Ca2ScWS3O3 [P1] by PET-OMAD-S (machine-learned potential) → shear modulus (Hill average) 27.44 GPa, Young's modulus (Hill average) 73.11 GPa, Poisson's ratio (Hill average) 0.332, longitudinal speed of sound in a polycrystal 4.930 km/s, transverse speed of sound in a polycrystal 2.471 km/s, elastic Debye temperature 322.5 K
SnZnAsSb [Cc] by BEEF-vdW (remark: doubtful: it includes the strain energy of another functional's geometry) → energy of formation -0.10 eV per atom
AlPtTiLi [F-43m], on the lattice of LiTiPtGa by HSE → calculated smallest direct gap 2.162 eV
Ti4AgAl5 [P4/mmm] by PET-OMat-S (machine-learned potential) → energy of formation -0.35 eV per atom
GaTaO4 (gallium tantalate) [Cmmm] by HSE → lattice constant a 6.464 Å, lattice constant b 6.685 Å, lattice constant c 3.023 Å, density 8.001 g/cm³, mean distance to the nearest neighbour 1.974 Å
Au3NbSe2Te2 [Cmm2], on the lattice of Ag3NbSe2Te2 by r²SCAN (remark: without LO-TO splitting) → top optical phonon 276 cm⁻¹
Ba2CuO2F2 [I4/mmm] by SevenNet-l3i5 (machine-learned potential) → energy of formation -2.59 eV per atom
Ba4AsBr4Cl [Immm] by GGA-PBEsol (remark: doubtful) → hole mass (harmonic mean over directions) 0.748 m_e
Cs2Cd2SSe2 [C2/m], -2% biaxial strain in the (100) plane by SevenNet-0+D3(BJ) (machine-learned potential) → volume 32.6 Å³ per atom
Ge7S2SeTe4 [R3m] by LDA → energy of formation -0.14 eV per atom
L10 PdPt by r²SCAN → resistivity at 300 K 9.6 μΩ cm
ordered BaIn0.5Ga1.5 [Cm] by GGA-PBEsol → bulk modulus 38 GPa
FeAl [Imma] by AM05 → calculated band gap 0.00 eV [observed: FeAl (Pm-3m): band gap = 0 eV (metallic, no gap)]
ordered Ga0.25Al0.75Sb0.25As0.75 [P3m1] by r²SCAN → energy of formation -0.46 eV per atom
Ru2Ti2C3 [C2/m] by MACE-MPA-0 (machine-learned potential) → bulk modulus 178 GPa
IrSF [P3m1] by DD-PBE0 → calculated band gap 2.25 eV
chalcopyrite copper gallium diselenide by HSEsol → calculated smallest direct gap 1.411 eV [observed: band gap = 1.68 eV (chalcopyrite, 300 K)]
HfZrCrMo3 [R3m] by GGA-PBEsol → energy of formation -0.11 eV per atom
magnesium aluminate spinel, -4.5% uniaxial strain along [111], other dimensions held by SCAN → calculated band gap 6.34 eV
Sn2Ir2Sm [I4/mmm] by GGA-PBEsol → density of states within about 0.2 eV of the Fermi level 2.099 states/eV per atom, spin polarisation near the Fermi level 82.43 %, largest spin moment on one atom 5.681 μB
TaPtCu [P-6m2] by HSE → lowest optical phonon at the zone centre (negative if imaginary) 59.63 cm⁻¹
Al3Ga2InP6 [P3m1] by HSE (remark: doubtful) → mean electron mass 0.43 electron masses
ordered Mg0.75Hg0.25O [P-43m] by LDA → energy of formation -2.27 eV per atom
ZrPdAg [I4mm] by HISS → calculated band gap 0.00 eV